Calculated properties

compound & space group & system & functional & remark & result & lab value \\
\hline
SnTaVS6 & P312 & - & r²SCAN & - & density of states within about 0.2 eV of the Fermi level 0.361 states/eV per atom; spin polarisation near the Fermi level 43.92 %; largest spin moment on one atom 1.607 μB & - \\
Ti4VCN4 & Immm & - & PBEsol & - & density of states within about 0.2 eV of the Fermi level 0.451 states/eV per atom & - \\
GeSiO4 & P21212 & - & rigid-ion Morse (force field) & - & volume 9 Å³ per atom & - \\
Fe3Co2Al(110) surface & P4/mmm & 5.9 Å film & PBEsol & - & net moment 1.8 μB per atom & - \\
TaS2 & - & sheet & LDA & doubtful & density of states within about 0.4 eV of the Fermi level 0.603 states/eV per atom & - \\
In3Ga2P4As(010) surface & Imm2 & 6.1 Å film & PET-OMAD-S+D3(BJ) (machine-learned potential) & - & surface energy 1.0 J/m² & - \\
In6TeSe3S2 & - & phosphorus at the sulfur position in a sheet, 1 in 6 & PBE+D4 & doubtful & ionization potential 5.8 eV & - \\
BaSr3Zr2O8 & Amm2 & - & rigid-ion Morse (force field) & doubtful: the cell and its end members may not have kept one structure & energy of mixing from Sr2ZrO4 and Ba2ZrO4 in the I4/mmm structure 5.998 meV/atom & - \\
OsSbS & P21/c & - & PBEsol & - & shortest distance between two atoms 2.329 Å & - \\
GeBi2Te4 & R3m & silicon at the bismuth position (site 2 of 2), 1 in 8 & LDA & doubtful: it includes the strain energy of another functional's geometry & substitution energy 0.7 eV & - \\
In3Ga2P2As3 & R3m & - & r²SCAN & - & lattice constant a 4.133 Å; lattice constant c 50.87 Å & - \\
Mg2GeSiN4 & P2_1 & sulfur at the nitrogen position (site 4 of 4), 1 in 16 & PBEsol & - & lattice constant a 5.456 Å; lattice constant b 5.160 Å; lattice constant c 6.629 Å; mean distance from the doped site to its 4 nearest neighbours 2.329 Å; change in volume per atom 4.200 % & - \\
MgCdZn4O6 & P3m1 & gallium at the zinc position (site 4 of 4), 1 in 12 & PBE+D3 & doubtful: it includes the strain energy of another functional's geometry & substitution energy -1.2 eV & - \\
LiAgF2 & I-42d & - & HSE06@PBE & - & computed smallest direct gap 3.185 eV & - \\
MoPb2 & P6_222 & - & r²SCAN & - & volume 22 Å³ per atom & - \\
TlGaPAs(11-20) surface & R3m & 8.3 Å film & PBE+D3(BJ) & - & ionization potential 5.0 eV & - \\
TiTaSi4(110) surface & F222 & 8.3 Å film & WC & - & computed band gap 0.0 eV & - \\
Sn3S2Se3Te & Cm & 2D form, 2 layers & PBE+D3(BJ) & - & mean distance to the nearest neighbour 2.676 Å; height between the outermost atoms 9.635 Å; mean spacing of the layers 6.073 Å & - \\
Ga3AlSb4 & Cm & neutral antimony vacancy (site 1 of 6), 32-atom cell, from the pure elements & AM05 & doubtful: it includes the strain energy of another functional's geometry & defect formation energy 2.7 eV & - \\
WMoSe4 & C2/m & 2D form, 1 layer & rev-vdW-DF2 & - & electron affinity 3.9 eV & - \\
TaWSe4 & P-6m2 & - & vdW-DF2 & - & density of states within about 0.4 eV of the Fermi level 0.373 states/eV per atom & - \\
wurtzite CdS(10-10) surface & - & 14.6 Å film & PBE & - & computed smallest direct gap 1.348 eV & bulk CdS (P63mc): band gap 2.58 eV (at 1.3 K) \\
Ni3In2Bi2 & C2/m & (001) surface, 5.2 Å film & r2SCAN+SOC & doubtful & density of states within about 0.2 eV of the Fermi level 0.723 states/eV per atom & - \\
Ga2AlAs3(11-20) surface & P3m1 & 10.0 Å film & PET-OMat-S (machine-learned potential) & - & surface energy 0.6 J/m² & - \\